Benchmark for BaGd2Te4 (Pnma)

Volume: calculated: PBE+U 36.88 Å³/atom; r²SCAN+rVV10 35.93 Å³/atom; r²SCAN 36.64 Å³/atom | measured: 35.64 Å³/atom (diffraction)